DFT results

| formula | space group | system | functional | remark | result | observed |
|---|---|---|---|---|---|---|
| rock salt tin monosulfide | Fm-3m | - | r²SCAN | - | volume 24.5 Å³/atom | volume 24.39 Å³/atom (diffraction) |
| rock-salt PbTe | Fm-3m | - | GGA-PBEsol | - | volume 33.3 Å³/atom | volume 33.36 Å³/atom (120 K, diffraction) |
| Nowotny–Juza lithium zinc phosphide | - | ε_[001] = -1%, uniaxial | DFT-LDA | - | energy relative to the unstrained cell 0.572 meV/atom; uniaxial stress, positive in tension -1.271 GPa | - |
| cubic palladium | Fm-3m | under biaxial strain of -3% in the (001) plane | r²SCAN | - | resistivity from phonons at 300 K (in the basal plane) 9.667 μΩ cm; resistivity from phonons at 300 K (along c) 9.375 μΩ cm; electron-phonon coupling constant λ 0.436; electrons' mean free path at 300 K 7.075 nm | unstrained Pd (Fm-3m): resistivity 10.73 μΩ cm (polycrystal, 298 K), resistivity 10.8 μΩ cm (bulk value) |
| tetragonal AsGa2N | P-4m2 | - | DFT-LDA | - | energy of mixing from GaAs and GaN in the F-43m structure 310.5 meV/atom | - |
| cubic AlCu2Ru | F-43m | - | AM05 | - | calculated band gap 0.00 eV | - |
| hexagonal CaCu5 | P6/mmm | - | GGA-PBEsol | - | lattice constant a 5.021 Å; lattice constant c 3.981 Å; density 6.836 g/cm³; mean distance to the nearest neighbour 2.535 Å | a = 5.1, c = 4.08 Å (Zn5Ca type) |
| YAuGa | P63/mmc | - | GGA-PBEsol | - | formation energy -0.85 eV/atom | - |
| tetragonal PtRuSi2Ti | I-4m2 | at the lattice parameters of ZrRuPtSi2 | GGA-PBE | - | density of states within about 0.2 eV of the Fermi level 0.562 states/eV per atom | - |
| cubic ordered BaTe0.25Se0.75 | Pm-3m | - | GGA-PBE | - | calculated band gap 1.78 eV | - |
| cubic Cu3Ir | Pm-3m | - | GGA-PBEsol | - | density of states within about 0.4 eV of the Fermi level 0.710 states/eV per atom; shear modulus (Hill average) 65.89 GPa; Young's modulus (Hill average) 179.9 GPa; highest zone-centre vibration of the computed cell 252.9 cm⁻¹; energy of mixing from Ir and Cu in the Fm-3m structure 122.2 meV/atom; Poisson's ratio (Hill average) 0.366 | - |
| bcc tungsten | - | - | MS2 | - | calculated band gap 0.00 eV | band gap 0 eV (a metal, no gap) |
| fcc aluminum | - | ε_[001] = +1%, uniaxial | r²SCAN | - | density of states within about 0.2 eV of the Fermi level 0.365 states/eV per atom; mean Fermi velocity 14.98 10⁵ m/s; Drude plasma energy (mean over directions) 12.33 eV; Drude plasma energy (in the basal plane) 12.28 eV; Drude plasma energy (along c) 12.42 eV; resistivity times mean free path, ρλ (mean over directions) 5.381 10⁻¹⁶ Ω m² | unstrained Al (Fm-3m): plasma energy 12.5 eV (Drude fit to optical data), plasma energy 15 eV, product of resistivity and mean free path 7.6 10⁻¹⁶ Ω m² (single crystal, by Fuchs' model, residual resistivity against thickness) |
| rock-salt SrS | Fm-3m | +1.5% biaxial strain in the (001) plane, other dimensions held | GGA-PBE | doubtful | mean electron effective mass 0.42 m_e | - |
| trigonal Al2As2InP | P3m1 | ε_[1-100] = -0.75%, uniaxial | PET-OMat-S (machine-learned potential) | - | energy relative to the unstrained cell 0.368 meV/atom; uniaxial stress, positive in tension -0.663 GPa | - |
| trigonal C2SiTi | P3m1 | - | GGA-PBE | doubtful | mean electron effective mass 0.29 m_e | - |
| B2 MgAg | Pm-3m | +4.5% biaxial strain in the (001) plane | PBE+D3(BJ) | doubtful: the k-mesh, or the interpolation on it, may be too coarse | lowest optical phonon at the zone centre (negative if imaginary) 193.8 cm⁻¹ | - |
| BeCd3Te4 | P-43m | - | GGA-PBEsol | - | shear modulus (Hill average) 17.79 GPa; Young's modulus (Hill average) 47.22 GPa; highest zone-centre vibration of the computed cell 406.4 cm⁻¹; energy of mixing from CdTe and BeTe in the F-43m structure 28.76 meV/atom; Poisson's ratio (Hill average) 0.327; longitudinal speed of sound in a polycrystal 3.460 km/s | - |
| A15 GaNb3 | Pm-3n | - | PET-OMat-S (machine-learned potential) | - | volume 17.5 Å³/atom | volume 17.21 Å³/atom (diffraction) |
| rock salt hafnium nitride | - | - | r²SCAN | - | formation energy -1.88 eV/atom | formation enthalpy -369.2 kJ/mol (298.15 K) |
| tetragonal AsB3N2 | I-4m2 | ε_[100] = -3%, uniaxial | PET-MAD-S 1.6+D3(BJ) (machine-learned potential) | - | volume 7.8 Å³/atom | - |
| cubic ordered Zr0.75Ti0.25C | Pm-3m | - | GGA-PBEsol | - | density of states within about 0.4 eV of the Fermi level 0.166 states/eV per atom; shear modulus (Hill average) 171.1 GPa; Young's modulus (Hill average) 414.2 GPa; highest zone-centre vibration of the computed cell 571.6 cm⁻¹; energy of mixing from ZrC and TiC in the Fm-3m structure 69.06 meV/atom; Poisson's ratio (Hill average) 0.211 | - |
| B1 magnesium oxide | - | under biaxial strain of -3.6% in the (111) plane | rigid-ion Morse (force field) | - | energy relative to the unstrained cell 29.11 meV/atom; mean in-plane stress, positive in tension -14.43 GPa | - |
| delta′-niobium nitride | P6_3/mmc | - | GGA-PBEsol | - | bulk modulus 342 GPa | NbN (hexagonal epsilon-NbN, P63/mmc): bulk modulus 373.3 GPa (ceramic, 300 K, ultrasonic interferometry) |